First-principles data

BiSeI (P2₁/m), two-dimensional crystal, 2 layers / r2SCAN+D3(BJ) / electron affinity 4.5 eV [observed: BiSeI (Pnma): electron affinity = 4.1 eV (film, UPS ionisation energy minus the measured optical gap)]
Ge4S2SeTe (R3m), (11-20) surface, 3.9 Å film / hybrid DFT (HSE06) / electron affinity 3.7 eV
InGaS2 (P21/m), (010) surface, 7.3 Å film / HISS / electron affinity 3.2 eV
LaZnPO (P4/nmm), (101) surface, 3.6 Å film / DFT-PBEsol / electron affinity 2.2 eV
(010) CsC surface (Pnma), 9.8 Å film / DFT-PBEsol (remark: doubtful: the cells may differ in a second way, such as a distortion that only some of them made, so their differences needn't come from the stated change) / electron affinity 0.6 eV
NaH3O2 (Pbca), sheet, 2 layers / HSE06+D3 / electron affinity 0.9 eV
(010) Mg₅SSe₄ surface (Immm), 8.1 Å film / r2SCAN+D3(BJ) / electron affinity 3.0 eV
(11-20) AgAsO₃ surface (R-3), 9.8 Å film / DFT-PBEsol / electron affinity 5.4 eV
WMoS₂Te₂ (Pm), two-dimensional crystal, 3 layers / TM (remark: doubtful) / electron affinity 4.9 eV
SnPtS₃Se (Cm), two-dimensional crystal, 2 layers / HSE06+D3(BJ) (remark: doubtful) / electron affinity 4.7 eV
NaFeO6I (P312), (11-20) surface, 10.0 Å film / HISS / electron affinity 7.5 eV
Hf2ZrS2Se4, sheet / rVV10 / electron affinity 5.1 eV